Compound & Symmetry & Case & Theory & Result & observed \\
\hline
rhombohedral Sc4SeS2 & R-3m & - & DFT (r2SCAN) & compression modulus 86 GPa & - \\
tetragonal Zn3P2S8 & P-4n2 & - & GW (G0W0@r²SCAN) & calculated minimum vertical gap between the valence and conduction bands 4.12 eV; quasiparticle renormalization factor Z at the VBM 0.77; QP renormalization factor Z_CBM 0.80; calculated E_g (with SOC) 4.12 eV; calculated minimum direct band gap with spin-orbit coupling 4.12 eV & band gap = 3.12 eV (optical) \\
orthorhombic HfNi2B4 & Immm & - & DFT (r2SCAN) & occupation n_5d per Hf atom 3.1; normalized first moment of the occupied Hf 5d projected density of states about E_F -4.52 eV; occupation n_3d per Ni atom 8.7; normalized first moment of the occupied Ni 3d projected density of states about E_F -2.71 eV; occupation n_2p per B atom 2.6; normalized first moment of the occupied B 2p projected density of states about E_F -5.16 eV & - \\
monoclinic Pd5IrTe12 & C2/m & 193Ir Mössbauer effect & r²SCAN+rVV10 & Ir IS vs. Ir metal -0.63 mm/s & - \\
monoclinic TiNi4Ga & C2/m & - & DFT (r2SCAN) & λ_dip (reflectance) 650 nm; dip reflectance 51 % & - \\
tetragonal Mg2FePd9 & P4/mmm & - & DFT (r2SCAN) & plasma frequency ω_p 4.77 eV; v_F,rms 3.92 ×10⁵ m/s; ρλ 10.7 ×10⁻¹⁶ Ω m²; lowest plasma frequency ω_p 4.26 eV; maximum plasma energy ħω_p 5.01 eV; resistivity–mean free path product along the best axis 9.60 ×10⁻¹⁶ Ω m² & - \\
Y6Zn2In & Immm & - & DFT (r2SCAN) & mean atomic volume 28 Å3/atom & - \\
tetragonal RuIn2 & P4/mmm & - & DFT (r2SCAN) & average Ru Bader charge -0.75 e; average In Bader charge 0.38 e & - \\